Simulation summary

Within GGA-PBE, ZrVSiGe in Pmm2 is found to have a V/N of 17 Å3/atom.
KAg2TaS4 in I-42m, No. 121 was studied in GGA-PBE, where its V/N equals 26 Å3/atom.
Within SCAN, TaCoCr in P3m1 is found to have a magnetization M of 1.3 μ_B/atom.
Cs4CdPb3Br12 in Im-3m, No. 229 was studied in LAK (remark: doubtful), where its hole conductivity effective mass (directional harmonic mean) equals 0.344 mₑ.
NbPtTe4 in P2/m, No. 10 was studied in PBE+D3(BJ), where its ΔE_f equals -0.2 eV atom⁻¹.
Within GGA-PBE, indium suboxide in Pn-3m, No. 224 is found to have a min. optical phonon freq. at Γ (imag. as negative) of -84.37 1/cm.
Within GGA-PBE, yttrium orthoaluminate in I4/mcm, No. 140 (remark: without LO-TO splitting) is found to have a highest-frequency Γ mode without LO–TO splitting of 766 1/cm.
Sb2CoFeO6 in R3 was studied in GGA-PBEsol (remark: doubtful), where its ΔE_f equals -1.2 eV atom⁻¹.
tetragonal barium titanate (under uniaxial strain of -3% in the [001] direction) was studied in TPSS, where its calculated bandgap equals 2.0 eV. Experimentally, unstrained BaTiO3 (perovskite, P4mm) has a band gap of 3.3 eV (approximate).
WNbP2Cl2 in P-6m2, No. 187 was studied in LDA (remark: doubtful: it includes the strain energy of another functional's geometry), where its ΔE_f equals -0.2 eV atom⁻¹.
Within GLLB-SC, GaBN2 in P-62m, No. 189 is found to have a calculated bandgap of 4.9 eV.
V4GaS8 in F-43m, No. 216 was studied in r²SCAN, where its ΔE_f equals -1.1 eV atom⁻¹.
bcc iron in Im-3m, No. 229 (under uniaxial strain of -3.6% in the [001] direction) was studied in WC, where its magnetization M equals 2.0 μ_B/atom. Experiment gives unstrained Fe (bcc, Im-3m) a saturation moment per atom of 2.219 μB (extrapolated to 0 K).
cubic perovskite CsCdF3 in Pm-3m (+3.6% shear strain between [001] and [110]) was studied in GGA-PBE, where its min. optical phonon freq. at Γ (imag. as negative) equals 66.97 1/cm, its average high-frequency dielectric constant equals 2.612 and its orientationally averaged refractive index in the long-wavelength limit equals 1.616.
Sn4C3Ge in P-43m, No. 215 was studied in GGA-PBE, where its ΔE_f equals 0.8 eV atom⁻¹.
Within GGA-PBEsol, ordered Si0.5Ge0.5 in P3m1, No. 156 is found to have a calculated direct band gap of 0.895 eV.
CuTlSe2 in I-42d, No. 122 (under biaxial strain of +1.5% in the (001) plane, other dimensions fixed) was studied in GGA-PBEsol, where its average distance from each atom to its closest neighbor equals 2.493 Å, its shortest center-to-vertex distance in the Tl coordination polyhedron equals 2.729 Å and its longest Tl bond length in the first coordination shell equals 2.729 Å.
ordered Hf0.5Zr0.5N in P4/nmm, No. 129 was studied in PW91, where its calculated bandgap equals 0.0 eV.
ScGe2SbSe5 in P3m1, No. 156 was studied in r2SCAN0, where its calculated direct band gap equals 1.685 eV.
niobium dioxide in Pbca, No. 61 (under biaxial strain of +2% in the (001) plane, other dimensions fixed) was studied in GGA-PBE, where its average distance from each atom to its closest neighbor equals 2.085 Å, its shortest center-to-vertex distance in the O coordination polyhedron equals 2.045 Å and its longest O bond length in the first coordination shell equals 2.231 Å.
Within rev-vdW-DF2, NbWTe4 in P-6m2, No. 187 is found to have a lattice parameter a of 3.614 Å, a cell length c of 13.93 Å, a calculated density of 8.300 g/cc, an average distance from each atom to its closest neighbor of 2.776 Å, a shortest center-to-vertex distance in the W coordination polyhedron of 2.754 Å and a longest W bond length in the first coordination shell of 2.754 Å.
Within RPBE+D3, ordered SnSSe0.5Te0.5 in P3m1, No. 156 (remark: doubtful: it includes the strain energy of another functional's geometry) is found to have a ΔE_f of -0.3 eV atom⁻¹.
SnHfO3 in R-3 (+1.5% biaxial strain in the (0001) plane) was studied in rev-vdW-DF2, where its calculated bandgap equals 2.4 eV.
Within PET-OMat-S (machine-learned potential), HfSiO4 in Cmmm (+0.75% uniaxial strain along [001]) is found to have a V/N of 10 Å3/atom. In experiments on unstrained HfSiO4 (I41/amd), the volume is 10.73 Å³/atom (diffraction).
Within PET-OMat-S (machine-learned potential), GaAl2Sb2As in P3m1, No. 156 is found to have an incompressibility of 50 GPa.
A freestanding sheet of GeSb2Se2Te2 (strained +0.75% along both in-plane axes) was studied in HSE06@PBE (remark: doubtful: the step to a band edge, which was taken from another method's bands, may not hold here), where its calculated direct band gap equals 1.094 eV.
Within MACE-MPA-0 (machine-learned potential), ordered Sn0.125Si0.375Ge0.5 in Cm, No. 8 (ordered, space group Cm, 46% unlike pairs) is found to have a V/N of 23 Å3/atom.
Within GW (G₀W₀@PBE), ordered W0.75Mo0.25Se1.5Te0.5 in Pmm2, No. 25 (shear strain of +3.6% between the [010] and [001] directions) is found to have a calculated direct band gap of 1.124 eV.
BaBi2 in P6/mmm, No. 191 was studied in LDA, where its calculated bandgap equals 0.0 eV.
Within r²SCAN, KLaTi2O6 in I-42m, No. 121 (lattice fixed to that of KLaZr2O6) is found to have a calculated bandgap of 2.0 eV.
matlockite-type BaFCl was studied in GGA-PBE, where its electron effective mass m* equals 0.58 mₑ.
BiTaSe4 in P-6m2 (+3% biaxial strain in the (0001) plane) was studied in LDA, where its mean density of states in a window of roughly ±0.2 eV centred on E_F equals 0.786 states/eV per atom.